DFT (PBE) predicts that the gallium aluminum selenide GaAlSe<sub>3</sub> (C2/m) has an E<sub>f</sub> of -0.64 eV per atom.

SevenNet-l3i5 (machine-learned potential) predicts that the tantalum chromium nitride TaCrN<sub>2</sub> (P-3m1) has an E<sub>f</sub> of -0.57 eV per atom.

Experimentally, LaFeO3 (Pnma) has a formation enthalpy of -1374 kJ/mol (298 K). WC predicts that lanthanum ferrite (R-3c) (moments aligned ferromagnetically) (remark: doubtful: it includes the strain energy of another functional's geometry) has an E<sub>f</sub> of -2.45 eV per atom.

DFT (PBEsol) predicts that the molybdenum tungsten oxide MoWO<sub>4</sub> (Cmmm) has an E<sub>f</sub> of -2.01 eV per atom.

DFT-LDA predicts that Zn2SnTe3 (P3m1) has an E<sub>f</sub> of -0.21 eV per atom.

Measurements on PdS2 (Pbca) find a formation enthalpy of -19.4 kcal/mol (298 K). r2SCAN+rVV10 gives pyrite-type palladium disulfide (remark: doubtful: it includes the strain energy of another functional's geometry) an E<sub>f</sub> of -0.36 eV per atom.

DFT-LDA predicts that the hafnium tantalum carbide HfTa<sub>2</sub>C<sub>3</sub> (Cmmm) (remark: doubtful: it includes the strain energy of another functional's geometry) has an E<sub>f</sub> of -0.81 eV per atom.

DFT (PBE) gives ZrTi2VSi4 (Pmm2) an E<sub>f</sub> of -0.46 eV per atom.

PET-OMat-S (machine-learned potential) predicts that intermetallic FeAu<sub>2</sub>Ni (P4/mmm) (remark: not the ground state) has an E<sub>f</sub> of 0.13 eV per atom.

DFT (PBEsol) gives CrNbS<sub>2</sub>O<sub>10</sub> (P4) an E<sub>f</sub> of -1.73 eV per atom.

DFT (PBEsol) gives intermetallic Ti<sub>2</sub>AgCu (P4mm) an E<sub>f</sub> of -0.10 eV per atom.

DFT (PBEsol) predicts that GaNbO4 (P2/m) (remark: doubtful: it includes the strain energy of another functional's geometry) has an E<sub>f</sub> of -2.11 eV per atom.